Computed values

Formula	Symmetry	Case	Functional	Remark	Result	experiment
ordered Sn0.5Si0.5O2	No. 82	(100) face, 8.0 Å thick film	PBEsol	-	EA 5.41 eV	-
fcc Ni	-	(111) face, 9.9 Å thick film	LDA	-	surface formation energy 2.49 J m-2	Ni (Fm-3m): mean surface energy 2.28 J/m² (solid-vapor surface)
CdO	F-43m	neutral Cd vacancy, 32-atom cell	PBEsol	doubtful: the moment doesn't fit the electron count, so bands are partly filled on this k-mesh	total spin moment ms of the cell 1.768 μB; maximum local spin moment 0.212 μB	-
LaMg2In9	No. 164	-	PBE	-	density of states within about 0.4 eV of the Fermi energy 0.557 states/eV per atom; highest Γ-point phonon frequency of the simulation cell 147.0 cm-1; E_mix (ref. LaIn3 and MgIn3, both Pm-3m) 43.40 meV per atom	-
In2Ga2AlP5	No. 44	(010) face, 6.0 Å thick film	LDA	-	ionization potential (IP) 5.37 eV	-
bcc Ti	-	-	r2SCAN	-	atomic volume 17.2 Å^3/atom	volume 17.68 Å³/atom (298 K, diffraction)
SrZrO3	Pnma	(100) surface, 5.8 Å film	PW91	-	EA 1.03 eV	-
phenacite-type Ge3N4	-	-	PBEsol	-	density ρ 5.247 g/cc; nearest-neighbor distance averaged over all atoms 1.837 Å; lattice parameter along the a axis 8.057 Å; lattice constant c 3.084 Å; mean interatomic distance between germanium and its 4 nearest neighbouring atoms 1.841 Å	a = 8.038, c = 3.074 Å (powder); Ge3N4 (hexagonal): density 5.25 g/cm³ (powder, 298 K)
ordered Hf0.5Ti0.5O2	No. 7	neutral Hf-site vacancy, supercell of 24 atoms	PBEsol	doubtful	total spin moment ms of the cell 4 μB	-
Ge4Se3Te	Cmc21	sheet, 1 layer	LAK	doubtful	EA 3.19 eV	-
Zr4PtZn	C2/m	(100) surface, 16.1 Å film	PBE	doubtful: the cell's symmetry or starting geometry may have kept it from a lower structure	density of states within about 0.2 eV of the Fermi energy 1.092 states/eV per atom	-
AgCuAs2S2	No. 31	(100) face, 5.8 Å thick film	PBE	-	calculated minimum direct band gap 1.087 eV	-
AuCuSnBi	No. 156	(11-20) face, 8.9 Å thick film	PBE	-	work function Φ 4.36 eV	-
LaAlO3	No. 140	(100) face, 8.1 Å thick film	HSE06@PBE	-	EA 1.74 eV	-
HgMnO3	Pm-3m	Ag substituting for Hg, 12.5% Ag	r2SCAN	doubtful	density of states within about 0.4 eV of the Fermi energy 0.246 states/eV per atom; electron spin polarization in an energy window around EF 5.62 %	-
Ta4C3Si	No. 194	As atom occupying a Si lattice site, doped with 16.7% arsenic	r²SCAN+D3(BJ)	-	density of states within about 0.4 eV of the Fermi energy 0.325 states/eV per atom	-